Calculated properties

Crystal	Symmetry	Functional	Result	measured
Au(HF₂)F₄	No. 5	r2SCAN+rVV10 shifted to the HSE06 gap	refractive index at 589 nm (at 33° from a) 1.81; refractive index at 589 nm (along b) 1.82; refractive index at 589 nm (at 39° from c) 1.96	-
C₁₁H₉AgCl₄N₂O₂	No. 4	r2SCAN+rVV10 shifted to the HSE06 gap	refractive index at 589 nm (at 16° from c) 1.76; refractive index at 589 nm (along b) 1.88; refractive index at 589 nm (at 28° from a) 1.99	-
RbSeS₄	No. 2	r2SCAN+rVV10 shifted to the HSE06 gap	refractive index at 589 nm (at 21° from a) 2.36; refractive index at 589 nm (at 33° from b) 2.49; refractive index at 589 nm (at 11° from c) 3.32	-
C3H7NO4	Pna21	r2SCAN+rVV10 shifted to the HSE06 gap	refractive index at 589 nm (along a) 1.61; refractive index at 589 nm (along b) 1.59; refractive index at 589 nm (along c) 1.56	-
Mn(SO₄)(OH)·2H₂O	No. 14	r2SCAN+U+rVV10 shifted to the HSE06 gap	refractive index at 589 nm (perpendicular to the ab plane) 1.64; refractive index at 589 nm (along a) 1.77; refractive index at 589 nm (along b) 1.88	-
Ca3SeF3	R-3	r2SCAN shifted to the HSE06 gap	refractive index at 589 nm (across c) 2.69; refractive index at 589 nm (along c) 2.23	-
La5PdSe8	I-4	r2SCAN+rVV10 shifted to the HSE06 gap	refractive index at 589 nm (across c) 3.07; refractive index at 589 nm (along c) 2.99	-
NiMn(SeO₄)₂	No. 164	r2SCAN+U shifted to the HSE06 gap	refractive index at 589 nm (across c) 1.86; refractive index at 589 nm (along c) 1.84	-
Cu₂C₂N₃H₂Br₂	No. 15	r2SCAN shifted to the HSE06 gap	refractive index at 589 nm (at 60° from c) 0.44; refractive index at 589 nm (at 4° from b) 1.38; refractive index at 589 nm (at 19° from a) 1.99	-
RbCaCuCl₄	No. 11	r2SCAN+rVV10 shifted to the HSE06 gap	refractive index at 589 nm (along b) 1.73; refractive index at 589 nm (at 41° from c) 1.75; refractive index at 589 nm (at 20° from a) 1.77	-
BaMgCo2F8	P-1	r2SCAN+U shifted to the HSE06 gap	refractive index at 589 nm (at 41° from b) 1.48; refractive index at 589 nm (at 34° from a) 1.50; refractive index at 589 nm (at 30° from c) 1.52	-
Ba₂CdF₆	No. 71	r2SCAN shifted to the HSE06 gap	refractive index at 589 nm (along a) 1.54; refractive index at 589 nm (along b) 1.55; refractive index at 589 nm (along c) 1.55	-
CoMoO3(SeO3)·H2O	P-1	r2SCAN+U shifted to the HSE06 gap	refractive index at 589 nm (at 45° from a) 2.01; refractive index at 589 nm (at 51° from c) 2.18; refractive index at 589 nm (at 40° from b) 2.28	-
Li₃NdBi₂S₆	No. 12	r2SCAN shifted to the HSE06 gap	refractive index at 589 nm (perpendicular to the ab plane) 2.95; refractive index at 589 nm (along a) 3.11; refractive index at 589 nm (along b) 3.13	-
Sr₃GeN₃	No. 148	r2SCAN shifted to the HSE06 gap	refractive index at 589 nm (across c) 2.73; refractive index at 589 nm (along c) 1.63	-
CdCo₂F₆	No. 162	r2SCAN+U shifted to the HSE06 gap	refractive index at 589 nm (across c) 1.57; refractive index at 589 nm (along c) 1.54	-
2H-tungsten diselenide	No. 194	r2SCAN+rVV10 shifted to the HSE06 gap	refractive index at 589 nm (across c) 4.75; refractive index at 589 nm (along c) 3.23	refractive index 3.99 (at 1550 nm, in the basal plane, spectroscopic ellipsometry), refractive index 4.5
CsMgCl3·6H2O	C2/c	r2SCAN shifted to the HSE06 gap	refractive index at 589 nm (perpendicular to the bc plane) 1.51; refractive index at 589 nm (along c) 1.52; refractive index at 589 nm (along b) 1.53	-
BiCuS₂	No. 166	r2SCAN+rVV10 shifted to the HSE06 gap	refractive index at 589 nm (across c) 3.16; refractive index at 589 nm (along c) 3.19	-
C₁₀H₁₄CuN₄O₁₂	No. 2	r2SCAN+rVV10 shifted to the HSE06 gap	refractive index at 589 nm (at 21° from b) 1.42; refractive index at 589 nm (at 27° from c) 1.76; refractive index at 589 nm (at 41° from a) 1.79	-
Sr₄AsSe₂I	No. 10	r2SCAN+rVV10 shifted to the HSE06 gap	refractive index at 589 nm (at 53° from c) 2.57; refractive index at 589 nm (along b) 2.57; refractive index at 589 nm (at 34° from a) 2.78	-
BaSbO₂F	No. 63	r2SCAN shifted to the HSE06 gap	refractive index at 589 nm (along a) 1.89; refractive index at 589 nm (along b) 1.85; refractive index at 589 nm (along c) 1.95	-
Pm₂MnCl₈	No. 12	r2SCAN+U+rVV10 shifted to the HSE06 gap	refractive index at 589 nm (at 28° from c) 1.85; refractive index at 589 nm (at 33° from a) 1.91; refractive index at 589 nm (along b) 1.95	-
C₁₀H₉NO₆Zn	No. 2	r2SCAN+rVV10 shifted to the HSE06 gap	refractive index at 589 nm (at 30° from c) 1.52; refractive index at 589 nm (at 60° from c) 1.88; refractive index at 589 nm (at 33° from a) 1.90	-
tin selenohypodiphosphate	No. 7	r2SCAN+rVV10 shifted to the HSE06 gap	refractive index at 589 nm (at 12° from c) 3.51; refractive index at 589 nm (along b) 3.57; refractive index at 589 nm (at 46° from a) 3.70	-
BaCeCl6	C2/m	r2SCAN+rVV10 shifted to the HSE06 gap	refractive index at 589 nm (along b) 1.89; refractive index at 589 nm (at 23° from c) 1.93; refractive index at 589 nm (at 44° from a) 2.02	-
Fr2Np3O8(TeO3)2	P-1	r2SCAN shifted to the HSE06 gap	refractive index at 589 nm (at 6° from c) 1.83; refractive index at 589 nm (at 44° from b) 1.87; refractive index at 589 nm (at 27° from a) 1.92	-
CaBiGa2O6	R3	r2SCAN shifted to the HSE06 gap	refractive index at 589 nm (across c) 2.89; refractive index at 589 nm (along c) 1.97	-
C₇H₉LiO₉S	No. 2	r2SCAN+rVV10 shifted to the HSE06 gap	refractive index at 589 nm (along a) 1.54; refractive index at 589 nm (at 48° from b) 1.81; refractive index at 589 nm (at 35° from c) 1.93	-
BaV₂F₁₂	No. 5	r2SCAN+rVV10 shifted to the HSE06 gap	refractive index at 589 nm (nearly perpendicular to the ab plane) 1.72; refractive index at 589 nm (at 6° from a) 1.74; refractive index at 589 nm (along b) 1.74	-
Bi₂In₄S₉	No. 11	r2SCAN+rVV10 shifted to the HSE06 gap	refractive index at 589 nm (at 6° from c) 3.08; refractive index at 589 nm (nearly perpendicular to the bc plane) 3.13; refractive index at 589 nm (along b) 3.19	-
Rb₃Sr₂RuO₆	No. 12	r2SCAN shifted to the HSE06 gap	refractive index at 589 nm (at 8° from c) 2.04; refractive index at 589 nm (nearly perpendicular to the bc plane) 2.08; refractive index at 589 nm (along b) 2.09	-